Calculated properties

DFT (LDA) gives C10H8N3O6V (space group #5) (remark: doubtful: it includes the strain energy of another functional's geometry) an energy of formation of -0.70 eV/atom. DFT-r2SCAN gives titanium monosilicide (space group #65) a density of states within about 0.2 eV of the Fermi level of 0.540 states/eV per atom, a mean Fermi velocity of 4.818 10⁵ m/s, a shear modulus (Hill average) of 52.55 GPa, a Young's modulus (Hill average) of 139.8 GPa, a Poisson's ratio (Hill average) of 0.330 and a longitudinal speed of sound in a polycrystal of 6.890 km/s. Experimentally, TiSi (Pnma) has a Young's modulus of 214.84 GPa. HISS gives Fe9Al2Si (space group #164) (remark: doubtful: the run may have ended in a false, metastable or unconverged electronic or spin state) a net moment of 2.03 μB/atom. DFT-r2SCAN predicts that hematophanite-type Pb4Fe3O8Br (under 3 GPa) has a net moment of 0.92 μB/atom. rVV10 predicts that Nb2Sn3S10 (space group C2/m) (+4.5% shear strain between [010] and [100]) has a calculated smallest direct gap of 0.755 eV. MACE-MPA-0 (machine-learned potential) gives Ti5Pb (space group #65) (remark: doubtful: it relaxed to a cell whose proportions differ from the given one's by over 8%) a volume of 18.3 Å³/atom. DFT-r2SCAN predicts that MgMn5Te6 (space group P3m1) has an energy of formation of -0.64 eV/atom. DFT-PBEsol gives Cs2PbSi (space group #63) an energy of formation of 0.12 eV/atom. PBEsol+SOC gives La2In2Ge2O (space group I4/mmm) (on the lattice of La2Y2Ge2O) a density of states within about 0.2 eV of the Fermi level of 0.506 states/eV per atom. DFT-PBEsol gives Hf3Ru4Zn (space group R-3m) (+1% biaxial strain in the (0001) plane) a volume of 15.9 Å³/atom. PET-OMat-S (machine-learned potential) predicts that Cu5GaAl4 (space group #123) has an elastic constant C11 of 93.06 GPa, an elastic constant C12 of 109.4 GPa, an elastic constant C13 of 105.9 GPa, an elastic constant C33 of 171.4 GPa and an elastic constant C44 of 55.49 GPa. DFT-HSE06 predicts that Ag4C4N4Te3S (space group #6) ((001) biaxial strain, ε = +1.5%) has a calculated band gap of 2.64 eV. DFT-PBEsol gives BaBe2ZnB2O6F2 (space group P-3) (remark: doubtful) a hole mass (harmonic mean over directions) of 2.136 m_e. DFT-r2SCAN predicts that palladium(II) sulfide (space group #194) ((0001) biaxial strain, ε_∥ = +2%, ε_⊥ = 0) has a lowest optical phonon at the zone centre (negative if imaginary) of 71.52 cm⁻¹. vdW-DF-cx predicts that Fe3Zn (space group #71) has an energy of formation of 0.00 eV/atom. SevenNet-l3i5 (machine-learned potential) gives Al4NbC5 (space group #87) a volume of 10.2 Å³/atom. r2SCAN+D3(BJ) predicts that hexagonal mercury(II) oxide (under uniaxial strain of +2% in the [11-20] direction, other dimensions fixed) has a calculated smallest direct gap of 1.594 eV. DFT (LDA) predicts that Sr2In6Si (space group #164) has a volume of 25.4 Å³/atom. DFT-HSE06 predicts that W2Mo2SeTe7 (space group #156) has a mean electron mass of 0.64 m_e. DFT (LDA) gives krypton (space group #194) (uniaxial strain ∥ [1-100]: +1%) a hole mass (harmonic mean over directions) of 1.506 m_e. PET-OMat-S+D3(BJ) (machine-learned potential) gives K2LaSbTe3S (space group #6) a shear modulus (Hill average) of 15.85 GPa, a Young's modulus (Hill average) of 39.90 GPa, a Poisson's ratio (Hill average) of 0.258, a longitudinal speed of sound in a polycrystal of 3.255 km/s, a transverse speed of sound in a polycrystal of 1.858 km/s and an elastic Debye temperature of 189.6 K. vdW-DF2 predicts that YAu4Ag2 (space group #139) (remark: doubtful: it includes the strain energy of another functional's geometry) has an energy of formation of -0.31 eV/atom. DFT (LDA) gives Sr2CaSn3O9 (space group Pm) a mean electron mass of 0.40 m_e. mBJ gives digallium pentatelluride (space group #87) (uniaxial strain ∥ [100]: +3%) a calculated band gap of 1.52 eV. Measurements on Ga2Te5 (I4/m) find a smallest direct gap of 1.36 eV (film, optical absorption corrected for scattering). rVV10 predicts that C4Se6 (space group #14) (under 4 GPa) (remark: doubtful) has a mean electron mass of 1.18 m_e. DFT-HSE06 predicts that SrAuZn2Ga (space group #107) has a lowest optical phonon at the zone centre (negative if imaginary) of 56.05 cm⁻¹. EAM (force field) gives Au8Ag3 (space group C2/m) a volume of 16.8 Å³/atom. HSE06+D3 predicts that In4Ga2Se5S (space group P3m1) (-2.4% uniaxial strain along [1-100]) has a volume of 27.3 Å³/atom. DFT-r2SCAN gives Ta4Pd (space group #87) (under 2.5 GPa) a lattice constant a of 7.150 Å, a lattice constant c of 3.369 Å, a density of 16.01 g/cm³, a mean distance to the nearest neighbour of 2.805 Å, a shortest distance from Ta to its first shell of neighbours of 2.797 Å and a longest distance from Ta to its first shell of neighbours of 3.369 Å. TASK predicts that InMnGaBr6 (space group #149) has a net moment of 0.56 μB/atom. DFT-r2SCAN predicts that Ru5NiSi6 (space group C2/m) (+2% uniaxial strain along [010]) has a lattice constant a of 12.17 Å, a lattice constant b of 4.198 Å, a lattice constant c of 7.042 Å, a density of 8.234 g/cm³, a mean distance to the nearest neighbour of 2.470 Å and a shortest distance from Ni to its first shell of neighbours of 2.448 Å. DFT-PBEsol predicts that Ni2Cu3 (space group #71) ((100) biaxial strain, ε = -1%) has a lattice constant a of 2.499 Å, a lattice constant b of 3.493 Å, a lattice constant c of 12.31 Å, a density of 9.523 g/cm³, a mean distance to the nearest neighbour of 2.433 Å and a shortest distance from Ni to its first shell of neighbours of 2.422 Å.